Computed values

DFT (PBEsol) gives SrLa2TiO6 in No. 155 an average volume per atom of 16.9 Å³ per atom. DFT-LDA gives Sb2POI in P4/nmm an average volume per atom of 25.0 Å³ per atom. GFN1-xTB (tight binding) gives HfTi5N6 in No. 10 ((001) plane strained biaxially by -1.2%) an average volume per atom of 9.1 Å³ per atom. PET-OMat-S (machine-learned potential) gives RhCuAl2 in No. 99 an average volume per atom of 14.0 Å³ per atom. PET-OMat-S (machine-learned potential) gives α-cristobalite silica in No. 92 an average volume per atom of 15.3 Å³ per atom. In experiments on it, the volume is 14.27 Å³/atom (diffraction). vdW-DF-C09 gives ZnScZr2 in No. 25 (6 GPa) an average volume per atom of 18.8 Å³ per atom. rigid-ion Morse (force field) gives argutite (germanium dioxide) ((100) plane strained biaxially by -1%) an average volume per atom of 9.3 Å³ per atom. Experiment gives unstrained GeO2 (P42/mnm) a volume of 9.20 Å³/atom (diffraction). DFT (PBEsol) gives Au2ZnSnSe4 in No. 121 an average volume per atom of 25.5 Å³ per atom. PET-MAD-S 1.6 (machine-learned potential) gives Na2LiSc3S6 in No. 10 an average volume per atom of 18.4 Å³ per atom. DFT (PBE) predicts that Pb2HfRuO6 in No. 225 (ε_[110] = +2.25%, uniaxial) has an average volume per atom of 13.5 Å³ per atom. MACE-MPA-0 (machine-learned potential) predicts that RhCo in No. 166 has an average volume per atom of 12.9 Å³ per atom. DFT (PBEsol) predicts that Cs2LiSbBr6 in P4/mmm has an average volume per atom of 34.4 Å³ per atom.